According to HSE06, Y3CuSnSe7 (P6_3) (constrained to the La3CuSnSe7 lattice) has a calculated smallest direct gap of 2.296 eV.
At the r2SCAN level, Ba3Nb2SnO9 (P-3m1) (ε_biax = +1% in the (10-10) plane) shows a lattice constant c of 7.194 Å, a density ρ of 6.742 g/cc, a mean nearest-neighbor separation of 2.226 Å, a d_min(Sn–first shell) of 2.070 Å, a longest Sn bond length in the first coordination shell of 2.085 Å and a perpendicular strain ε⊥ along the (10-10) normal of -0.764 %.
According to LAK, CoPdSe3 (R3c) has a density of states within about 0.2 eV of the Fermi energy of 0.567 states/eV per atom.
As measured, TaCo2 (Fd-3m) at ambient pressure has a volume of 12.59 Å³/atom (diffraction). According to MACE-MPA-0 (machine-learned potential), TaCo2 (Fd-3m) (at 12 GPa) has a cell volume per atom of 12 Å^3/atom.